Computed values

| Formula | Symmetry | System | lab value | Functional | Remark | Result |
|---|---|---|---|---|---|---|
| wurtzite MgTe | - | +2.4% equibiaxial strain in (0001) | unstrained MgTe (β, wurtzite, P63mc): band gap = 3.49 eV (direct) | GW (G₀W₀@PBE) | - | calculated band gap E_g 3.4 eV |
| NaBa4Sb3O | I4/mcm, tetragonal | - | - | DFT-PBEsol | - | calculated minimum direct band gap 0.912 eV |
| InGaScAlO6 | Cm, monoclinic | +3% [010] uniaxial strain, lateral dimensions fixed | - | DFT-PBEsol | - | calculated band gap E_g 2.3 eV |
| Nb2CGe MAX phase | P63/mmc | - | - | LAK | - | density of states within about 0.2 eV of the Fermi energy 0.329 states/eV per atom |
| NbSe2 | - | 2D sheet | - | DFT-PBE | - | workfunction 5.6 eV |
| TaSnS2Te2 | Imm2 | - | - | SevenNet-l3i5 (machine-learned potential) | doubtful: it relaxed to a cell whose proportions differ from the given one's by over 8% | E_f -0.5 eV/atom |
| hexagonal ZnSe | - | - | ZnSe (F-43m): formation enthalpy = -163 kJ/mol | RPBE | - | E_f -0.7 eV/atom |
| WGeSi | Cm | - | - | AM05 | - | density of states within about 0.2 eV of the Fermi energy 0.142 states/eV per atom |
| MnO2 | P42nm, tetragonal | under 12 GPa pressure | - | DFT-r2SCAN | doubtful | harmonic average of the effective mass of holes over crystal directions 1.650 m_0 |
| cubic NaWO3 | - | - | - | DFT (LDA) | doubtful | density of states within about 0.2 eV of the Fermi energy 0.195 states/eV per atom |
| Cd2HgZn3S6 | P3m1, trigonal | - | - | HSE06@PBE | - | calculated minimum direct band gap 1.783 eV |
| Eu2MgO3 | Immm, orthorhombic | - | - | MACE-MPA-0 (machine-learned potential) | - | Voigt–Reuss–Hill shear modulus 55.72 GPa; E_VRH 141.0 GPa |
| AgCu2Sn | F-43m, cubic | - | - | DFT-r2SCAN | - | density of states within about 0.2 eV of the Fermi energy 0.213 states/eV per atom; Fermi-surface average of v_F 12.72 10⁵ m/s |
| Cs2RbCo2F9 | P63/mmc, hexagonal | - | - | PBE+U | - | E_f -2.6 eV/atom |
| SnPtS2Se2 | - | 2D sheet, uniaxially strained in-plane by +0.5%, normal to a shortest lattice vector | - | DFT-r2SCAN | - | a 3.686 Å; length of lattice vector b 6.400 Å; average nearest-neighbour interatomic distance 2.477 Å; z_max − z_min of the atomic positions 2.893 Å; d_min(Se–first shell) 2.501 Å; longest Se bond length in the first coordination shell 2.690 Å |
| hcp Zn | P63/mmc, hexagonal | - | - | PBE+D3(BJ) | - | density of states within about 0.2 eV of the Fermi energy 0.181 states/eV per atom; Fermi-surface average of v_F 14.65 10⁵ m/s |
| FeAlO3 | R32, rhombohedral | under 6 GPa pressure | FeAlO3 (Pna21) at ambient pressure: volume = 9.82 Å³/atom (30 K, diffraction) | PBEsol+U | - | cell volume per atom 9 A^3/atom |
| Cd3SeTe2 | I-4m2, tetragonal | - | - | DFT-PBEsol | - | Voigt–Reuss–Hill shear modulus 14.39 GPa; E_VRH 38.98 GPa; elastic modulus C11 68.65 GPa; elastic modulus C12 27.06 GPa; elastic modulus C13 38.60 GPa |
| Zn2HfZrO6 | P4/mmm | - | - | DFT-r2SCAN | - | calculated band gap E_g 0.0 eV |
| ordered SrTe0.75Se0.25 | Pm-3m, cubic | - | - | MACE-MPA-0 (machine-learned potential) | - | lowest q = 0 optical phonon frequency ν_opt (minus sign if imaginary) 55.68 1/cm |
| wurtzite MgO | P63mc, hexagonal | +2.25% equibiaxial strain in (0001) | unstrained MgO (periclase, Fm-3m): density = 3.5 g/cm³ | DFT-PBE | - | a 3.386 Å; lattice parameter c 4.857 Å; mass per unit volume 2.775 g/cm^3; average nearest-neighbour interatomic distance 1.997 Å; d_min(O–first shell) 1.997 Å; longest O bond length in the first coordination shell 2.022 Å |
| MnS | P63/mmc, hexagonal | under 3 GPa pressure | - | DFT (LDA) | - | net magnetization 0.0 μ_B/atom |
| BaGaBO3H2 | P63/m | on the lattice of BaGaBO3F2 | - | DFT-PBEsol | - | effective mass of electrons 0.66 m_0 |
| Mo2S3Se | P3m1 | - | - | rVV10 | - | a 3.249 Å; lattice parameter c 12.59 Å; mass per unit volume 5.294 g/cm^3; average nearest-neighbour interatomic distance 2.459 Å |
| WZ AlAs | - | -1.5% equibiaxial strain in (0001) | unstrained AlAs (zincblende, F-43m): smallest direct gap = 3.03 eV (300 K, excitonic gap, photoluminescence) | PBEsol+D3(BJ) | - | calculated minimum direct band gap 1.976 eV |
| Fe2OS | P-6m2 | at 10 GPa | - | MACE-MPA-0 (machine-learned potential) | - | cell volume per atom 13 A^3/atom |
| ordered Cd0.5Hg0.25Zn0.25S | P3m1, trigonal | uniaxial strain ε = -2% along [11-20] | - | DFT-PBEsol | - | cell volume per atom 23 A^3/atom |
| PbTiCSn | P3m1, trigonal | - | - | PET-OMat-S (machine-learned potential) | - | cell volume per atom 21 A^3/atom |
| Ni3In2S2 | R-3m | +1.5% uniaxial strain along [0001] | - | DFT-PBE | - | cell volume per atom 17 A^3/atom |
| K2SrH2Br2 | P4/mmm | at 8 GPa | - | PBEsol+D3 | - | cell volume per atom 23 A^3/atom |
| PbCaHf2O6 | P4/mmm, tetragonal | under 3 GPa pressure | - | DFT-PBE | - | effective mass of electrons 0.63 m_0 |
| ErMn6Ag6 | C2/m, monoclinic | - | - | DFT-PBE | - | E_f 0.2 eV/atom |